| Crystal | Space group | experiment | Functional | Remark | Atomic volume [A^3/atom] |
|---|---|---|---|---|---|
| rhombohedral lutetium sulfide | R3̄c | - | MACE-MPA-0 (machine-learned potential) | - | 23.7 |
| Mg2AsBr | R-3m | - | PBE+D3 | - | 22.9 |
| Zn3HgTe4 | P-43m | - | RPBE | - | 33.3 |
| SrRu2As2 | I4/mmm | - | DFT-PBEsol | - | 19.0 |
| trigonal WSeTe | P3̄m1 | - | PBE+D3(BJ) | - | 21.9 |
| orthorhombic SnGe₂SiO₈ | Pmmn | - | MACE-MPA-0 (machine-learned potential) | - | 10.0 |
| orthorhombic tantalum pentoxide | Cmmm | Ta2O5 (Pmmm): volume = 12.73 Å³/atom (diffraction) | r²SCAN+D3(BJ)-ATM | - | 13.7 |
| monoclinic NiCoHfSi₂ | C2/m | - | DFT-r2SCAN | - | 13.2 |
| hexagonal magnesium telluride | P6₃mc | - | PET-OMat-S (machine-learned potential) | - | 34.5 |
| orthorhombic AgCa | Cmcm | volume = 27.22 Å³/atom (diffraction) | DFT-PBE | - | 27.4 |
| beta-Sn | I41/amd | volume = 27.06 Å³/atom (298 K, diffraction) | DFT (LDA) | - | 26.7 |
| hexagonal NbTa₅N₆ | P6̄2m | - | MACE-MPA-0 (machine-learned potential) | - | 11.2 |
| orthorhombic ZnHgCd₂S₂Se₂ | Aem2 | - | DFT-r2SCAN | - | 25.7 |
| tetragonal Ti₂CaSrO₆ | I4̄2m | - | rigid-ion Morse (force field) | - | 11.7 |
| rhombohedral PtCo₃Si₄ | R3 | - | GFN1-xTB (tight binding) | - | 12.6 |
| monoclinic ordered Sn₀.₅Ge₀.₅Se | P2₁/m | - | rev-vdW-DF2 | - | 25.5 |
| rhombohedral Nb₂Zr₂Sr₂BaO₁₂ | R3m | - | SevenNet-l3i5 (machine-learned potential) | - | 14.8 |
| orthorhombic Zn₃CdSe₂Te₂ | Cmm2 | - | PET-OMAD-S (machine-learned potential) | - | 26.6 |
| cubic ordered Si₀.₃₇₅Ge₀.₆₂₅ | P4̄3m | - | DFT-r2SCAN | - | 21.7 |
| triclinic GeSi₁₁ | P1 | - | GFN1-xTB (tight binding) | - | 22.2 |
| Hf3Zr2S10 | C2/m | - | r²SCAN+D3(BJ) | - | 22.4 |
| V2RuIrO8 | P2/m | - | PET-OMat-S (machine-learned potential) | doubtful: it relaxed to a cell whose proportions differ from the given one's by over 8% | 10.6 |
| SnPb3Se4 | Pm-3m | - | PET-OMAD-S (machine-learned potential) | - | 27.9 |
| hcp Ag | P63/mmc | volume = 17.81 Å³/atom (diffraction) | DFT-PBEsol | - | 16.7 |